Ba2CuMoSe6 (I4/m)
functional: r2SCAN+rVV10
spin polarisation near the Fermi level: 80.25 %
largest spin moment on one atom: 1.379 μB

GaMo₄S₈ (F4̄3m)
functional: DFT (PBE)
remark: doubtful: the run may have ended in a false, metastable or unconverged electronic or spin state
spin polarisation near the Fermi level: -15.08 %
largest spin moment on one atom: 0.118 μB

SnVS₂Se₂, 2D sheet
functional: WC
remark: doubtful
spin polarisation near the Fermi level: 39.47 %
largest spin moment on one atom: 0.715 μB

YTi4Cu3O12 (Im-3), -0.8% uniaxial strain along [111]
functional: DFT (PBE)
remark: doubtful: the average over energy may be far from the value at the Fermi level itself, and can even change the other way
spin polarisation near the Fermi level: -73.90 %

SnAlCe (I4₁md)
functional: DFT (PBEsol)
spin polarisation near the Fermi level: 83.57 %
largest spin moment on one atom: 0.788 μB

Fe2CoNi (P4/mmm)
functional: DFT (PBE)
remark: doubtful
spin polarisation near the Fermi level: -75.25 %

NbIr₂VO₈ (Pm)
functional: DFT (r2SCAN)
spin polarisation near the Fermi level: 18.50 %
largest spin moment on one atom: 1.356 μB

cubic perovskite monostrontium ruthenate, pressurized to 7.5 GPa
functional: DFT (PBE)
spin polarisation near the Fermi level: 4.91 %
largest spin moment on one atom: 0.860 μB
experimental value: SrRuO3 (Pnma) at ambient pressure: ordered moment 1.4 μB (for Ru, neutron powder diffraction)

VCrAs₂Cl₂ (P6̄m2), +1% axial strain along [112̄0] at fixed cross-section
functional: rev-vdW-DF2
spin polarisation near the Fermi level: 27.63 %
uniaxial stress, positive in tension: 1.294 GPa

ZnCo2Ge (Fm-3m)
functional: RPBE
remark: doubtful
spin polarisation near the Fermi level: 44.39 %

Pt₃FeCo₄ (I4/mmm), (001) in-plane biaxial strain of +1%
functional: r2SCAN+rVV10
remark: doubtful
spin polarisation near the Fermi level: -70.74 %

NbCrS₄, 2D sheet
functional: DFT (PBE)
remark: doubtful
spin polarisation near the Fermi level: -76.97 %